Simulation summary

When hexagonal La₂O₃ in P3̄m1 (under uniaxial strain of -3.6% in the [0001] direction, other dimensions fixed) is calculated with GGA-PBEsol, the electron effective mass is 1.17 electron masses.

Measurements on unstrained GeO2 (rutile-type, P42/mnm) find a highest zone-centre phonon of 873 cm⁻¹ (300 K, micro-Raman spectroscopy). We ran PET-OMAD-S (machine-learned potential) on GeO₂ in P4₂/mnm (constrained to the OsO₂ lattice) (remark: without LO-TO splitting) and found that its highest zone-center phonon is 683 cm⁻¹.

We ran WC on LiF in Fm3̄m (remark: doubtful) and found that its hole mass (harmonic mean over directions) is 2.304 m_e.

When InCd in Fd3̄m is calculated with GGA-PBEsol, the volume is 23.8 Å³ per atom.

When TaTiSi₂ in P4/mmm is calculated with r²SCAN, the density is 7.954 g/cm³, the mean distance to the nearest neighbour is 2.724 Å, the lattice constant a is 2.808 Å, the lattice constant c is 7.546 Å and the mean distance from the Si site to its 12 nearest neighbours is 2.762 Å.

We ran GGA-PBEsol on ordered Mg₂Sn₀.₇₅Si₀.₂₅ in Pm3̄m and found that its volume is 24.4 Å³ per atom.

As measured, BeO (P63mc) has a bulk modulus of 214 GPa (ultrasonics). We ran PET-OMAD-S (machine-learned potential) on α-BeO and found that its bulk modulus is 209 GPa.

As measured, unstrained BN (zincblende, F-43m) has a band gap of 6.4 eV (300 K). We ran HSE06@PBE on c-BN ((001) biaxial strain, ε = +1.5%) and found that its calculated band gap is 5.44 eV.